Computed values

1T-PtS2 (P-3m1)
functional: LAK
cell volume per atom: 21 Å^3/atom
observed: volume = 18.26 Å³/atom (diffraction)